At the GW (G0W0@PBE) level, altaite (PbTe) (+2.4% strain along [001], no Poisson relaxation) shows a calculated direct band gap of 1.069 eV. When unstrained PbTe (rocksalt, Fm-3m) is measured, the smallest direct gap is 0.32 eV (300 K). According to DFT-LDA, trigonal Te (#152) (+2% uniaxial strain parallel to [112̄0]) (remark: doubtful: the gap is so narrow that the bands may be crossed or inverted) has a calculated direct band gap of 0.039 eV. As measured, unstrained Te (P3121) has a band gap of 0.33 eV (0 K, direct). At the HSE06@PBE level, wurtzite AlN (P63mc) (+2% uniaxial strain along [11-20]) shows a calculated direct band gap of 5.233 eV. Experiment gives unstrained AlN (2H, P63mc) a band gap of 6.2 eV (300 K). At the r2SCAN meta-GGA level, Nb₂O₅ (#139) shows a calculated direct band gap of 1.395 eV. Measurements on Nb2O5 (orthorhombic, Pbam) find a band gap of 3.5 eV. At the r2SCAN+rVV10 level, BaO (P4/nmm) shows a calculated direct band gap of 3.836 eV. In the lab, BaO (NaCl type, Fm-3m) shows a smallest direct gap of 3.98 eV (single crystal, 2 K, direct gap at X point). At the SCAN level, SrHfO₃ (#74) ((001) plane strained biaxially by +3%) shows a calculated direct band gap of 4.408 eV. Experimentally, SrHfO3 (Pnma) has a band gap of 6.1 eV (film, spectroscopic ellipsometry). At the HSE06@PBE level, InYO₃ (#156) (keeping the LaYO₃ lattice) shows a calculated direct band gap of 2.454 eV. At the HSE06 hybrid DFT level, LuPb₂NbO₆ (#123) shows a calculated direct band gap of 2.243 eV.